DFT results

- Y3PtAl3Si2 in P-62m: PET-OMAD-S (machine-learned potential) shear modulus (Hill average) 62.60 GPa, Young's modulus (Hill average) 154.4 GPa, elastic constant C11 157.7 GPa, elastic constant C12 60.72 GPa, elastic constant C13 60.85 GPa, elastic constant C33 191.7 GPa
- Sc4GeTe3 in Cmmm: r2SCAN-L density of states within about 0.4 eV of the Fermi level 0.539 states/eV per atom
- ScRu4Sn3 in I4/mmm: DFT (r2SCAN) lattice constant a 4.514 Å, lattice constant c 12.75 Å
- NpSeO5 in P2_1/m: EV93 magnetic moment 0.14 μB per atom
- ScTi4Ir5 in P4/mmm: rMS-RPBEl density of states within about 0.2 eV of the Fermi level 0.729 states/eV per atom
- Li4CuNCl2 in Immm: EV93 mean electronic relative permittivity 3.942, long-wavelength refractive index (mean over directions) 1.985
- Ba2CaScTi2O9 in P-3m1: rMS-RPBEl density of states within about 0.4 eV of the Fermi level 0.480 states/eV per atom
- Sc2PdAg in Fm-3m: DFT (r2SCAN) density of states within about 0.4 eV of the Fermi level 0.728 states/eV per atom
- Ni3V2O8 in Cmce: optB88-vdW calculated widest gap near the Fermi level 0.570 eV, calculated gap between filled and empty levels 0.570 eV; vs experimental value: band gap 2.29 eV (Kagome staircase, single crystal, 300 K, optical absorption)
- IrRhZnAl in F-43m, (110) slab, slab thickness = 4.2 Å: hybrid DFT (HSE06) (remark: doubtful: it includes the strain energy of another functional's geometry) surface energy 2.28 J/m²
- Ga4Al2PSb5 in R3: PET-OMat-S (machine-learned potential) bulk modulus 48 GPa
- MgSc3In2, (10-10) slab, approx. thickness: 9 Å, orientation: {211} (parent cubic basis), substitution: Ga for outermost In: DFT (LDA) work function 3.20 eV
- Ca3Ni4In4, (001) slab, film thickness ~8 Å, plane indexed on the ordered lattice, Tl replacing the outermost In atoms: DFT (r2SCAN) work function 4.07 eV
- Pd12SnBiAs2 in P2/m: DFT (PBEsol) density of states within about 0.4 eV of the Fermi level 0.582 states/eV per atom
- ScHfIr2 in P4/mmm, (110) slab, slab thickness = 4.4 Å: hybrid DFT (HSE06) work function 3.95 eV
- ordered FrCl0.4I0.6 in C2/m: DFT (PBEsol) electron effective mass 0.31 electron masses
- Sr7H12Br2 in P-6, neutral Br vacancy (15-fold site), 63-atom cell: r2SCAN+D3(BJ)-ATM net spin moment of the cell 1 μB, largest spin moment on one atom 0.014 μB
- BaSr2TeS2 in Cc: HSE12s (remark: doubtful) electron effective mass 0.41 electron masses
- Rh2CoSe6 in C2/m: DFT (r2SCAN) (remark: without LO-TO splitting) highest zone-center phonon 282 cm⁻¹
- Cu2Al3 in P-3m1, Fe substituting for Al (11-fold site), 1 in 18: DFT (PBEsol) density of states within about 0.4 eV of the Fermi level 0.285 states/eV per atom, spin polarisation near the Fermi level -15.71 %, net spin moment of the cell 1.108 μB, largest spin moment on one atom 1.305 μB
- Ca5MgS6 in C2/m, neutral O_i center, 36-atom supercell, elemental reference states: SevenNet-0 (machine-learned potential) formation energy -0.68 eV
- Ba5ZnIn2, (010) slab, film thickness ~7 Å, plane indexed on the ordered lattice, Ca replacing the outermost Ba atoms: DFT (r2SCAN) work function 2.76 eV
- ZnCd3Ga2N2O4 in P1: DFT (PBEsol) volume 13.6 Å³ per atom
- NbWMo3 in I4mm, (100) slab, slab thickness = 9.5 Å: hybrid DFT (HSE06) calculated band gap 0.00 eV
- ordered Sc2Se0.5Te2.5 in C2/m, P_Se center, 1 out of 4: DFT (r2SCAN) density of states within about 0.4 eV of the Fermi level 0.222 states/eV per atom
- cubic Rb3Bi, (110) slab, slab thickness = 9.5 Å: DFT (r2SCAN) electron affinity 2.47 eV
- Pd5Sn7 in I4mm, In_Sn center (site 2 of 3), 1 out of 21: DFT (r2SCAN) substitution energy -0.39 eV
- CaV4O8 in P1, neutral O vacancy (site 7 of 8), 26-atom cell: DFT (PBEsol) (remark: doubtful: it relaxed to a cell whose proportions differ from the given one's by over 8%) density of states within about 0.4 eV of the Fermi level 0.386 states/eV per atom, spin polarisation near the Fermi level 24.84 %, net spin moment of the cell 5.858 μB, largest spin moment on one atom 1.204 μB
- Li2CaI4 in C2/m, (110) slab, slab thickness = 4.3 Å: hybrid DFT (HSE06) ionization energy 7.06 eV
- Ca3Ag2Zn7 in C2/m, neutral V_Ca center (20-fold site), 36-atom supercell, elemental reference states: PET-OMat-S (machine-learned potential) formation energy 2.21 eV
- Pb4S2SeTe in C2/m, (100) slab, slab thickness = 7.0 Å: HSE06@PBE calculated smallest direct gap 1.010 eV
- TaWMoP3 in Pmm2, neutral V_Ta center (site 2 of 2), 48-atom supercell: r2SCAN+SOC density of states within about 0.4 eV of the Fermi level 0.369 states/eV per atom